Calculated properties

compound, symmetry, system, functional, remark, result, experimental value
geikielite (MgTiO3), R-3, -, PBE, -, volume per atom 10.5 Å^3/atom, volume = 10.26 Å³/atom (diffraction)
FeSSe, "Pmn2₁, #31", -, PBEsol, -, volume per atom 14.5 Å^3/atom, -
CoIr₂Ni₅Si₈, "Pm, #6", "(001) in-plane biaxial strain of +4.5%, no out-of-plane cell relaxation", PET-OMat-S (machine-learned potential), -, E_strained − E_unstrained 59.21 meV per atom; ⟨σ∥⟩ (tension positive) 14.74 GPa, -
PdSe, "F4̄3m, #216", -, r2SCAN, doubtful: it includes the strain energy of another functional's geometry, E_f -0.11 eV atom⁻¹, -
C₅Ta₄V, "C2/m, #12", P = 6 GPa, r2SCAN, -, density of electronic states g(E) within roughly 0.2 eV on either side of the Fermi level 0.327 states/eV per atom, -
Nb₃P, "I4̄2m, #121", -, PBEsol, -, density of electronic states g(E) within roughly 0.4 eV on either side of the Fermi level 0.836 states/eV per atom, -
CoSiV, "F4̄3m, #216", +1% (001) biaxial strain, r2SCAN, doubtful, static dielectric constant ε0 40.1, -
ordered Hf₀.₇₅Zr₀.₂₅O₂, "P4/mmm, #123", -, HSE06@PBE, -, theoretical smallest valence-to-conduction band gap at the same k-point 5.371 eV, -
F₄MoN₂Ti, "Amm2, #38", -, PBE+D3(BJ), doubtful, harmonic average of the effective mass of holes over crystal directions 0.630 m_e, -
ordered Ge₁.₅Si₁.₅N₄, "Pm, #6", "(100) in-plane biaxial strain of +3%, no out-of-plane cell relaxation", PBE, doubtful, E_strained − E_unstrained 28.30 meV per atom, -
AlBN₂, "P4̄m2, #115", -, PBEsol, -, shear modulus (VRH average) 176.2 GPa; modulus of elasticity (Hill average) 433.9 GPa; elastic stiffness constant C11 562.6 GPa; elastic stiffness constant C12 44.70 GPa; elastic stiffness constant C13 174.1 GPa, -
MgP₂Si, "P3m1, #156", -, PBEsol, -, lowest optical-branch frequency at the BZ center (negative for an imaginary mode) 65.54 cm⁻¹, -
Ca₅O₆Zn, "P3̄m1, #164", -, GW (G0W0@PBE), -, theoretical bandgap 5.31 eV, -
Br₂Pb, "P4₂/mnm, #136", -, PBE, -, ε∞ (isotropic average) 4.867; long-wavelength index of refraction (isotropic average) 2.206, Br2Pb (Pnma): refractive index = 2.53 (white light)
cubic CsSnCl3, Pm-3m, -, PBE, -, volume per atom 35.8 Å^3/atom, volume = 33.35 Å³/atom (diffraction)
In₂NP, "P3m1, #156", -, RPBE, -, density of electronic states g(E) within roughly 0.2 eV on either side of the Fermi level 0.116 states/eV per atom, -
Cs4Si3Te3, Fmm2, -, PET-OMAD-S (machine-learned potential), without LO-TO splitting, highest-frequency Γ mode without LO–TO splitting 412 cm⁻¹, -
CsLiWO4, I-4, -, PBE, -, E_f -2.29 eV atom⁻¹, -
ordered MgIn₀.₅Al₁.₅O₄, "R3̄m, #166", -, SevenNet-l3i5 (machine-learned potential), -, bulk modulus 166 GPa, -
wurtzite InAs, P63mc, -, PBEsol, -, unit cell dimension a 4.298 Å; cell length c 7.063 Å; crystallographic density Dx 5.578 g cm⁻³; mean distance to the closest neighbouring atom 2.635 Å; shortest As–X distance (X in the first shell) 2.635 Å; longest As–X distance (X = first-shell neighbor) 2.644 Å, "a = 4.274 Å (wurtzite); InAs (zincblende, F-43m): density = 5.667 g/cm³"
Ba2SiVS6, P-3m1, -, PBEsol, -, volume per atom 21.3 Å^3/atom, -
CoMn₂Ni, "Pmmm, #47", "(100) in-plane biaxial strain of +2.25%, no out-of-plane cell relaxation", PBE, -, total magnetic moment per atom 0.31 μB/atom, -
IrSi, "Pm3̄m, #221", P = 1.5 GPa, PBEsol, -, theoretical bandgap 0.00 eV, -
L10 PtZn, -, in the unit cell of FePt, PBE, -, density of electronic states g(E) within roughly 0.2 eV on either side of the Fermi level 0.261 states/eV per atom; Fermi-surface average of vF 11.30 10⁵ m/s; direction-averaged Drude plasma frequency 7.987 eV; Drude ħω_p (ab-plane component) 7.449 eV; ωp ∥ c 8.967 eV; orientationally averaged ρλ figure of merit 8.931 10⁻¹⁶ Ω m², -